A sheet of GeSb2Se4 (R3m) (1 layer) was studied in revTPSS (remark: doubtful: the gap is so narrow that the bands may be crossed or inverted), where its computed minimum vertical band gap equals 0.361 eV.
The (001) surface of wolframite-type ScTaO4 (P2/c) (7.7 Å film) was studied in DFT (PBE), where its computed minimum vertical band gap equals 2.978 eV.
Within r2SCAN meta-GGA, the diamond-cubic Ge (111) surface (10.0 Å layer with hydrogen surface passivation) is found to have a computed minimum vertical band gap of 0.586 eV.
Ga2AlSbAs2 (Imm2) was studied in HSE06 hybrid DFT, where its computed minimum vertical band gap equals 1.255 eV.
Within HSE06@PBE, a two-dimensional crystal of Ga8Se7S (Cm, no. 8) (2L) is found to have a computed minimum vertical band gap of 2.284 eV.
Experiment gives bulk RbBr (Fm-3m) a band gap of 7.2 eV. the NaCl-type RbBr (110) surface (slab thickness = 9.7 Å) was studied in DFT-LDA, where its computed minimum vertical band gap equals 4.000 eV.
In the lab, bulk SiO2 (P42/mnm) shows an optical gap of 8.75 eV (single crystal, 290 K, optical absorption threshold). The (100) surface of stishovite (SiO2) (P42/mnm) (4.2 Å film) was studied in PBE0@PBE, where its computed minimum vertical band gap equals 7.269 eV.
indium gallium selenide (InGaSe2) (Cm, no. 8) was studied in PBE+D3(BJ), where its computed minimum vertical band gap equals 0.468 eV.
In experiments on MgSe (zinc blende, F-43m), the band gap is 4.05 eV (300 K). rock-salt MgSe (Fm-3m, no. 225) was studied in DFT-LDA, where its computed minimum vertical band gap equals 2.192 eV.
Within DFT (PBE), the (110) surface of MgSnS2 (P4/mmm) (11.2 Å film) (remark: doubtful: the gap is so narrow that the bands may be crossed or inverted) is found to have a computed minimum vertical band gap of 0.691 eV.
The (001) facet of silver rhenium oxide (AgReO4) (I4_1/a, no. 88) (slab thickness = 5.8 Å) was studied in PW91, where its computed minimum vertical band gap equals 2.554 eV.
Within HSE06@PBE, Ruddlesden-Popper Ba2PbO4 (I4/mmm) is found to have a computed minimum vertical band gap of 3.189 eV.
the CuPt-ordered AlGaAs2 (11-20) surface (R3m, no. 160) (slab thickness = 16.0 Å) was studied in optB88-vdW, where its computed minimum vertical band gap equals 1.081 eV.
Within HSE06 hybrid DFT, the Al3GaPSb3 (010) surface (Cm, no. 8) (slab thickness = 4.2 Å) is found to have a computed minimum vertical band gap of 2.243 eV.
Measurements on WMgSr2O6 (I4/m) find an optical gap of 3.6 eV (onset of absorption, approximate). double perovskite WMgSr2O6 (I4/m, no. 87) was studied in HSE06@PBE, where its computed minimum vertical band gap equals 4.824 eV.
Experiment gives HInO2 (Pmn21) an optical gap of 3.7 eV (at an unstated temperature, by diffuse reflectance, on a powder). HInO2 (Pmn2_1, no. 31) was studied in HSE06@PBE, where its computed minimum vertical band gap equals 3.209 eV.